VNi3(0001) (P6_3/mmc), 8.2 Å slab by HSE06 hybrid DFT → work function 4.8 eV
Ga (gallium) (Cmcm), (010)-oriented surface, 12.0 Å slab by MACE-MPA-0 (machine-learned potential) → surface energy 0.5 J/m² [measured: Ga (Cmce): mean surface energy = 0.767 J/m² (283 to 293 K)]
β′-lithium nickel phosphate, substitutional Ge on the P site, on 1 of 6 sublattice sites by r2SCAN meta-GGA → computed widest gap near the Fermi level 2.021 eV [measured: undoped LiNiPO4 (Pnma): optical gap = 5.1 eV (powder, main absorption edge in diffuse reflectance)]
Sc2IrCo (Fm-3m), (110) surface, 6.7 Å film by BEEF-vdW (remark: doubtful: it includes the strain energy of another functional's geometry) → surface energy 1.9 J/m²
ZnIn8(101) (I4/mmm), 8.2 Å slab by DFT-LDA (remark: doubtful) → density of states within about 0.2 eV of the Fermi level 0.420 states/eV per atom
RaI4 (P-1) by r2SCAN meta-GGA → energy of formation -1.4 eV per atom
orthorhombic perovskite potassium niobium oxide by r2SCAN meta-GGA → lattice constant a 3.966 Å, lattice constant b 5.716 Å, lattice constant c 5.742 Å [measured: a = 4.007 Å (perovskite, on the paper's own axes)]
In2GeSTe2 (P3m1) by DFT (PBEsol) → volume 26 Å³ per atom
MoRuAl(110) (I4mm), 10.4 Å slab by DFT-LDA → work function 4.8 eV
ScCu4Al (F-43m), substitutional Ga on the Al site, on 1 of 4 sublattice sites by HSE06 hybrid DFT → substitution energy 0.0 eV
TaGaOCl4, ultrathin sheet by DFT (PBEsol) → ionization potential 6.8 eV
Y2CuAl7 (P4mm), neutral Al-on-Y antisite (next to 16 Al), 30-atom cell by r2SCAN meta-GGA → density of states within about 0.4 eV of the Fermi level 0.323 states/eV per atom
ScNb2B6 (P6/mmm), (10-10) surface, 18.6 Å film by DFT-LDA → work function 5.1 eV
HfSn2SiO8 (I-4m2), neutral Hf monovacancy, 48 atoms/cell by r2SCAN-L → net spin moment of the cell 4.008 μB, largest spin moment on one atom 0.366 μB
Pd3AuP8 (R-3), neutral Au antisite on the Pd site, 24 atoms/cell by HSE06 hybrid DFT → density of states within about 0.4 eV of the Fermi level 0.343 states/eV per atom
La2AgSi3 (P-6m2), neutral interstitial O atom, 24 atoms/cell by DFT (PBEsol) → density of states within about 0.4 eV of the Fermi level 0.522 states/eV per atom